Calculated properties

Formula	Space group	System	Theory	Remark	Result	observed
α-O8P2Sr3	R-3m	+1.6% biaxial strain in the (0001) plane, other dimensions held	MACE-MPA-0 (machine-learned potential)	-	elastic strain energy 3.991 meV/atom; direction-averaged in-plane stress σ_ip (positive for tension) 2.909 GPa	-
orthorhombic ordered Sn0.5Si1.5GeC	Pmm2	-	DFT-PBEsol	-	unit cell dimension a 3.189 angstrom; lattice parameter b 3.782 angstrom; unit-cell edge length c 10.79 angstrom; mass density 4.750 g/cm^3; mean nearest-neighbor separation 2.070 angstrom; shortest Ge–neighbor distance in the first coordination shell 2.356 angstrom	-
orthorhombic ordered Hf0.5Ti0.5Si0.5Ge0.5O4	Imm2	-	DFT-PBEsol	-	harmonic mean of the directional hole effective masses 1.686 m_e	-
rhombohedral yttrium cobaltite	R-3c	-	CHGNet 0.3.0 (machine-learned potential)	-	volume per atom 10.7 Å³ per atom	-
Cr2AlB2	Cmmm	-	DFT (r2SCAN)	-	density of states within about 0.2 eV of the Fermi energy 0.514 states/eV per atom	-
PtPdNi2Si4	Pm	-	DFT-PBEsol	-	volume per atom 13.2 Å³ per atom	-
In2GaAlO6	R3	-	DFT-PBEsol	-	average electron effective mass 0.22 m_e	-
rhombohedral Mg2O6SiTi	R3	-2.4% uniaxial strain along [0001]	rigid-ion Morse (force field)	-	elastic strain energy 4.964 meV/atom; uniaxial normal stress (compression negative) -6.719 GPa	-
CaHf2W2S6	P4/mmm	-	revPBE	doubtful: it includes the strain energy of another functional's geometry	E_form -0.88 eV atom⁻¹	-
rhombohedral lanthanum indate	R-3c	-2% uniaxial strain along [0001]	MACE-MPA-0 (machine-learned potential)	-	volume per atom 14.2 Å³ per atom	unstrained LaInO3 (Pnma): volume = 13.97 Å³/atom (295 K, diffraction)
tetragonal NNbO	I4_1md	+3% biaxial strain in the (001) plane	AM05	-	volume per atom 13.4 Å³ per atom	unstrained NNbO (P21/c): volume = 10.65 Å³/atom (diffraction)
InPtZn	Imma	+1.2% uniaxial strain along [001]	PET-OMat-S (machine-learned potential)	-	volume per atom 17.9 Å³ per atom	-
hexagonal ordered NiP0.5As0.5	P-6m2	+1% biaxial strain in the (0001) plane	BLYP	-	density of states within about 0.2 eV of the Fermi energy 0.617 states/eV per atom; elastic strain energy 1.541 meV/atom; direction-averaged in-plane stress σ_ip (positive for tension) 1.741 GPa	-
HgBe2S3	P63mc	-	DFT-PBE	-	mass density 4.844 g/cm^3; mean nearest-neighbor separation 2.164 angstrom; unit cell dimension a 3.646 angstrom; unit-cell edge length c 18.75 angstrom; average distance from the Be site to its 4 nearest neighbors 2.174 angstrom	-
hexagonal N2TaTi	P-6	+1.5% biaxial strain in the (0001) plane, other dimensions held	DFT-PBEsol	-	mean nearest-neighbor separation 2.070 angstrom; shortest Ti–neighbor distance in the first coordination shell 2.132 angstrom; longest Ti bond length in the first coordination shell 2.140 angstrom	-
cubic Ag3Sn	Fm-3m	-	DFT-PBE	-	density of states within about 0.2 eV of the Fermi energy 0.232 states/eV per atom; ⟨v_F⟩ 11.12 10⁵ m/s	-
tetragonal ordered Ge0.5Si0.5O2	P-42_1m	+2% biaxial strain in the (001) plane	DFT-PBEsol	-	volume per atom 8.9 Å³ per atom	-
zinc-blende SiGe	F-43m	-	MACE-MPA-0 (machine-learned potential)	-	Voigt–Reuss–Hill shear modulus 42.90 GPa; E_Hill 108.2 GPa; ΔE relative to Pmna 23.91 meV/atom	-
zinc-blende mercury sulfide	-	-	DFT (LDA)	-	Voigt–Reuss–Hill shear modulus 15.57 GPa; E_Hill 43.34 GPa; single-crystal elastic constant C11 77.51 GPa; single-crystal elastic constant C12 61.71 GPa; single-crystal elastic constant C44 24.46 GPa; ν_H 0.392	C11 = 81.3 GPa (cubic), C12 = 62.2 GPa (cubic), C44 = 26.4 GPa (β, 300 K)
monoclinic Hf2O10Ta3	C2/m	on the lattice of Hf2Zr3O10	LAK	doubtful	density of states within about 0.4 eV of the Fermi energy 0.526 states/eV per atom	-
monoclinic HfO2	P21/c	+2.4% biaxial strain in the (001) plane, other dimensions held	DFT (r2SCAN)	doubtful	elastic strain energy 21.83 meV/atom	-
InSe	-	sheet	DFT (r2SCAN)	-	conduction band minimum below the vacuum level 4.26 eV	-
monoclinic ordered Sn0.75Ge0.25O2	P2	+2% uniaxial strain along [010]	rSCAN	-	average electron effective mass 0.21 m_e	-
Cd2SSe	Pmn21	+2.4% shear strain between [100] and [010]	PBE0	-	calculated electronic band gap 2.41 eV	-